With PBE+D3+SOC, we obtain for CuZn₂Te₃ [P3m1, trigonal] (at 2 GPa) an average DOS within approximately ±0.2 eV of the Fermi level of 0.373 states/eV per atom.
Calculations on Re₂S₃Se [P3m1, trigonal] (on the lattice of W2S3Se) with rev-vdW-DF2 yield an average DOS within approximately ±0.2 eV of the Fermi level of 0.840 states/eV per atom, a spin polarisation in the vicinity of the Fermi level of 9.18 % and a largest on-site spin moment of 0.233 μ_B.
With GGA-PBEsol, we obtain for Ta₄ZrN₅ [P-6m2, hexagonal] (on the lattice of Ta4NbN5) an average DOS within approximately ±0.2 eV of the Fermi level of 0.209 states/eV per atom.
Calculations on NbO₂ (niobium(IV) oxide) [I4₁/amd, tetragonal] (+3% biaxial strain in the (001) plane, other dimensions held) with GGA-PBE yield an average DOS within approximately ±0.2 eV of the Fermi level of 0.347 states/eV per atom, an energy relative to the unstrained structure of 41.03 meV/atom and an average in-plane stress (tensile positive) of 16.31 GPa.
Calculations on WReS2Se2 [P-6m2] with rev-vdW-DF2 yield an average DOS within approximately ±0.2 eV of the Fermi level of 0.476 states/eV per atom.
Calculations on Zr₂CN [R-3m, rhombohedral] (+0.5% biaxial strain in the (0001) plane) with PW91 yield an average DOS within approximately ±0.2 eV of the Fermi level of 0.257 states/eV per atom and an average Fermi velocity of 8.065 10⁵ m/s.
Calculations on Mo₃Si (trimolybdenum silicide) [Fm-3m, cubic] (on the lattice of Fe3Si) with RPBE+SOC yield an average DOS within approximately ±0.2 eV of the Fermi level of 0.482 states/eV per atom and an average Fermi velocity of 6.136 10⁵ m/s.
With SCAN, we obtain for ZrWN₂ [P-3m1, trigonal] an average DOS within approximately ±0.2 eV of the Fermi level of 0.264 states/eV per atom.
Calculations on HfTeSe [P3m1, trigonal] with optB88-vdW yield an average DOS within approximately ±0.2 eV of the Fermi level of 0.092 states/eV per atom.
Calculations on Pt₄GeSi [P-6m2, hexagonal] (on the lattice of Co4GeSi) with GGA-PBEsol yield an average DOS within approximately ±0.2 eV of the Fermi level of 0.376 states/eV per atom.
Calculations on SrBaMn₂O₅ [Pmmm, orthorhombic] with revPBE yield an average DOS within approximately ±0.2 eV of the Fermi level of 0.134 states/eV per atom, a spin polarisation in the vicinity of the Fermi level of 35.89 % and a largest on-site spin moment of 3.193 μ_B.
With SCAN, we obtain for NaAuAs [P63/mmc] an average DOS within approximately ±0.2 eV of the Fermi level of 0.540 states/eV per atom.
Calculations on B3AlP2Sb2 [Amm2] (+1.8% shear strain between [100] and [010]) with r²SCAN yield an average DOS within approximately ±0.2 eV of the Fermi level of 0.150 states/eV per atom, an energy relative to the unstrained structure of 0.740 meV/atom and a shear stress τ of 0.793 GPa.
With RPBE, we obtain for GeSiC [Imm2, orthorhombic] (-2% biaxial strain in the (001) plane) an average DOS within approximately ±0.2 eV of the Fermi level of 0.151 states/eV per atom.
Calculations on FeCoPtNi [Pmmm, orthorhombic] (-1.6% biaxial strain in the (010) plane) with revTPSS yield an average DOS within approximately ±0.2 eV of the Fermi level of 0.570 states/eV per atom, an average Fermi velocity of 4.354 10⁵ m/s, a spin polarisation in the vicinity of the Fermi level of -34.67 % and a largest on-site spin moment of 2.891 μ_B.
Calculations on Cu₂MgSnS₄ (copper magnesium tin sulfide) [P-3m1, trigonal] (at 4 GPa) with SCAN yield an average DOS within approximately ±0.2 eV of the Fermi level of 0.484 states/eV per atom.
Calculations on bcc Fe [Im-3m] with r²SCAN yield an average DOS within approximately ±0.2 eV of the Fermi level of 0.749 states/eV per atom, an average Fermi velocity of 4.411 10⁵ m/s, a spin polarisation in the vicinity of the Fermi level of -67.60 %, a GH of 66.69 GPa, an E_Hill of 178.0 GPa and a c11 of 227.6 GPa. Measurements on it find a shear modulus of 81.2 GPa (polycrystal, 10 MHz pulse-echo), a Young's modulus of 197 GPa (refined iron) and a C11 of 231.4 GPa (bcc, single crystal, 298 K).
Calculations on delta-tungsten mononitride with LDA yield an average DOS within approximately ±0.2 eV of the Fermi level of 0.497 states/eV per atom and an average Fermi velocity of 7.216 10⁵ m/s.
Calculations on HfRuP [P-62m, hexagonal] with GGA-PBEsol yield an average DOS within approximately ±0.2 eV of the Fermi level of 0.594 states/eV per atom.
With LDA, we obtain for PbGe₂C [P3m1, trigonal] (at 2 GPa) an average DOS within approximately ±0.2 eV of the Fermi level of 0.445 states/eV per atom and an average Fermi velocity of 7.424 10⁵ m/s.
With LDA (VWN), we obtain for SnSeTe [P3m1, trigonal] (-2.25% uniaxial strain along [1-100]) an average DOS within approximately ±0.2 eV of the Fermi level of 0.529 states/eV per atom and an average Fermi velocity of 6.778 10⁵ m/s.
With SCAN, we obtain for PdS₂ (palladium disulfide) [P6₃/mmc, hexagonal] (remark: doubtful) an average DOS within approximately ±0.2 eV of the Fermi level of 0.272 states/eV per atom.
With r²SCAN, we obtain for a sheet of TaWTe4 (+1.5% biaxial strain in its plane) an average DOS within approximately ±0.2 eV of the Fermi level of 0.577 states/eV per atom.
With LDA, we obtain for MgCuPCl [Pmm2, orthorhombic] (at 3 GPa) an average DOS within approximately ±0.2 eV of the Fermi level of 0.218 states/eV per atom and an average Fermi velocity of 5.176 10⁵ m/s.
With GGA-PBEsol, we obtain for PtCu2 [I4/mmm] an average DOS within approximately ±0.2 eV of the Fermi level of 0.391 states/eV per atom and an average Fermi velocity of 7.592 10⁵ m/s.
Calculations on RuCuAl [P3m1, trigonal] (at 9 GPa) with PBEsol+SOC yield an average DOS within approximately ±0.2 eV of the Fermi level of 0.703 states/eV per atom and an average Fermi velocity of 2.988 10⁵ m/s.
With r²SCAN, we obtain for Au4Li [R-3m] (-1.5% biaxial strain in the (0001) plane) an average DOS within approximately ±0.2 eV of the Fermi level of 0.258 states/eV per atom.
With MS2, we obtain for monoclinic Cr₃Se₄ (-2% uniaxial strain along [010]) an average DOS within approximately ±0.2 eV of the Fermi level of 0.268 states/eV per atom, a spin polarisation in the vicinity of the Fermi level of 53.54 %, a largest on-site spin moment of 3.444 μ_B, an energy relative to the unstrained structure of 2.702 meV/atom and a stress along the uniaxial loading direction (positive for tension) of -2.160 GPa. Experiment gives unstrained Cr3Se4 (C2/m) an ordered moment of 4 μB (for Cr, 4.2 K, Cr I site).
With GGA-PBE, we obtain for Nb₂Se₃ [P2₁/m, monoclinic] (-1.5% biaxial strain in the (001) plane, other dimensions held) an average DOS within approximately ±0.2 eV of the Fermi level of 0.458 states/eV per atom, an energy relative to the unstrained structure of 5.374 meV/atom and an average in-plane stress (tensile positive) of -2.696 GPa.
Calculations on NiAs-type chromium monoarsenide with GGA-PBE yield an average DOS within approximately ±0.2 eV of the Fermi level of 0.539 states/eV per atom, an average Fermi velocity of 4.294 10⁵ m/s, a spin polarisation in the vicinity of the Fermi level of 21.78 % and a largest on-site spin moment of 2.752 μ_B. Experiment gives CrAs (MnP type, Pnma) an ordered moment of 1.7 μB (for Cr).
With LAK, we obtain for Hf₂WTi₂C₅ [R3m, rhombohedral] an average DOS within approximately ±0.2 eV of the Fermi level of 0.189 states/eV per atom.
With GGA-PBEsol, we obtain for IrCuAl₂ [Cmme, orthorhombic] an average DOS within approximately ±0.2 eV of the Fermi level of 0.080 states/eV per atom.